Computed values

* BeZn₃Se₄ [I4̄2m]: r²SCAN+rVV10 calculated E_g 2.5 eV
* TiFe₂Si [Cm]: r²SCAN calculated E_g 0.0 eV [experiment: TiFe2Si (full Heusler L2_1, Fm-3m): band gap = 0.4 eV (film, 300 K, optical absorption)]
* AlGe7 [P-43m], element: Al: r²SCAN surface energy for the energetically favored orientation and termination 0.89 J/m2, Al fraction of the lowest-energy surface in top view 31 %
* KNaGa2Ti4O12 [P-1]: r²SCAN+rVV10 cell volume per atom 13 A^3/atom
* Pt₂NiS₆ [P3̄1m]: HSE calculated minimum vertical gap between the valence and conduction bands 0.55 eV
* Bi₃La₂Ba₂ [R3̄m]: r²SCAN+rVV10 density 6.19 g/cc, decomposition energy (negative if stable) 134 meV per atom, cohesive energy 4.02 eV atom⁻¹, density of states at the Fermi level 0.18 per eV per atom
* Ti₃Lu₂O₇S₂ [P2₁/m], wavelength: 420: HSE HSE06 refractive index at 420 nm 2.41, HSE06 birefringence at 420 nm 0.130
* Au₂Zr₃C₂ [R3̄m]: r²SCAN modulus of rigidity (G) 90 GPa, elastic modulus (E) 227 GPa
* NbCuAg₂Te₄ [P4̄2m]: r²SCAN+rVV10 net spin moment 0.0 μB/atom
* Sc2In2S [R-3m]: r²SCAN B_0 68 GPa
* AlGaCs₂Te₄ (010) [C2]: r²SCAN+rVV10 (remark: about 0.4 eV less on a face of like energy) depth of the conduction band minimum below the vacuum level in semilocal DFT 2.61 eV, VBM depth below vacuum (semi-local functional) 4.54 eV
* La2O2(O2) [P3121]: r²SCAN density 6.09 g/cc, decomposition energy (negative if stable) 5 meV per atom, cohesive energy 6.34 eV atom⁻¹
* SnIrBa [P4/nmm]: r²SCAN+rVV10 density 8.88 g/cc, decomposition energy (negative if stable) 73 meV per atom, cohesive energy 4.94 eV atom⁻¹, density of states at the Fermi level 0.67 per eV per atom
* V₂O₅ [P4/n]: HSE calculated minimum vertical gap between the valence and conduction bands 2.40 eV, density 3.09 g/cc, decomposition energy (negative if stable) -39 meV per atom [experiment: V2O5 (Pmmn): smallest direct gap = 2.3 eV (powder, diffuse reflectance), density = 3.357 g/cm³]
* antiperovskite Sr₃GeO [Pnma]: HSE calculated minimum vertical gap between the valence and conduction bands 0.74 eV, calculated band gap including spin-orbit coupling 0.70 eV
* Ir₂Ru₂Si₃P (301̄) [P2₁/c]: r²SCAN work function Φ 4.9 eV
* Ba₄Mo₃O₁₆As [C2]: r²SCAN density 4.86 g/cc, decomposition energy (negative if stable) 57 meV per atom, cohesive energy 5.59 eV atom⁻¹
* AlGaCu₂Te₄ [I4̄], Hᵢ defect: r²SCAN, against HSE06's band edges depth of the donor charge transition level from the CBM 0.94 eV, acceptor ionization energy ΔE_A from the valence band edge 0.63 eV, deepest defect level measured from the nearest band edge 0.63 eV, formation energy of interstitial H⁺ with the Fermi level at the valence band maximum 1.36 eV
* Fe9Al2B9 [Cmcm]: r²SCAN net spin moment 0.8 μB/atom
* ordered Hf₀.₇₅Ti₀.₂₅C (100) [Pm3̄m]: r²SCAN γ_surf 1.8 J/m2
* NaPt8 [P3m1]: r²SCAN density 19.13 g/cc, cohesive energy 5.26 eV atom⁻¹, density of states at the Fermi level 1.271 per eV per atom
* Fe₄TiSc [F4̄3m]: r²SCAN B_0 133 GPa
* Ru₈Ag₈O₂₇ [C222]: r²SCAN largest local moment 1.14 μ_B, saturation magnetic polarisation J_s 0.00 T, abs((N_↑ − N_↓)/(N_↑ + N_↓)) at E_F 0.00 %, energy of the lowest non-ferromagnetic order relative to the ferromagnetic state -25 meV per magnetic atom
* Al₇As₃S₆ [F222]: r²SCAN+rVV10 calculated E_g 2.1 eV